| Compound | Symmetry | System | Functional | Computed band gap [eV] | experiment |
|---|---|---|---|---|---|
| TiNb2Ru3 | P4/mmm | - | r²SCAN+SOC | 0.00 | - |
| antifluorite K2S | - | under 1.5 GPa pressure | LDA | 2.34 | - |
| zinc-blende GaP | F-43m | - | PBE0@PBE | 2.86 | band gap 2.25 eV (zincblende, 300 K) |
| Be2C | Fm-3m | ε_biax = -3% in the (001) plane | GW (G₀W₀@PBE) | 1.76 | - |
| B1 LiCl | - | under 4 GPa pressure | HSE03 | 8.00 | LiCl (Fm-3m) at ambient pressure: band gap 9.4 eV |
| KH | Fm-3m | - | AM05 | 3.33 | - |
| NaCl-type SrTe | - | - | GW (G₀W₀@LDA) | 2.74 | smallest direct gap 3.6 eV (optical spectroscopy) |
| Au | - | under 3 GPa pressure | MS2 | 0.00 | Au (Fm-3m) at ambient pressure: band gap 0 eV (a metal, no gap) |
| CoNiSi4 | P4/mmm | - | GGA-PBE | 0.00 | - |
| 2H-SiC | P63mc | uniaxial ε_[0001] = +2.4%, ε_⊥ = 0 | PBE0@PBE | 3.69 | unstrained SiC (2H, P63mc): band gap 3.3 eV (indirect) |
| LiBePS4 | I-4 | - | PBE0 | 4.59 | - |
| δ-Al3Ni2 | P-3m1 | at 2 GPa | GGA-PBE | 0.00 | - |